TlYTe4 (P4/nbm) by r²SCAN => E_form -0.82 eV per atom
SrZnSb₂ (Pnma, no. 62) by r²SCAN => E_form -0.69 eV per atom
Ca₄Cu₃Mn₂O₄S₄ (Ibam, no. 72) by r²SCAN => E_form -1.89 eV per atom
Ag2AlBS4 (I-4) by r2SCAN+rVV10 => E_form -0.61 eV per atom
ThGe₂ (Cmcm, no. 63), no spin by r²SCAN => E_form -0.65 eV per atom
LaYO₂(O₂) (Cm, no. 8) by r2SCAN0 => E_form -3.19 eV per atom
CaV₃O₈ (C2/m, no. 12) by r2SCANh => E_form -2.78 eV per atom
Sc₂(CN₂)₃ (R-3c, no. 167) by r²SCAN => E_form -0.87 eV per atom
Hg₄Se₃S (Pmn2₁, no. 31) by r2SCAN+rVV10 => E_form -0.22 eV per atom
ε-In₂S₃ by HSE => E_form -0.65 eV per atom; vs measured: In2S3 (I41/amd): formation enthalpy -360 kJ/mol (298 K, thermochemical tables)
Tl₃VSe₄ (I-43m, no. 217) by r2SCAN+rVV10 => E_form -0.63 eV per atom
beta-TiCu₃ by r²SCAN => E_form -0.10 eV per atom
Ni₇Cu₂ (P-31m, no. 162) by r²SCAN => E_form 0.04 eV per atom
Sb₂SiTe₄ (R-3m, no. 166) by HSE06+D3 => E_form -0.03 eV per atom
Ti2NbSb (P4/mmm) by GGA-PBEsol => E_form -0.39 eV per atom
NdCoRuSi₂ (I-4m2, no. 119) by r²SCAN => E_form -0.81 eV per atom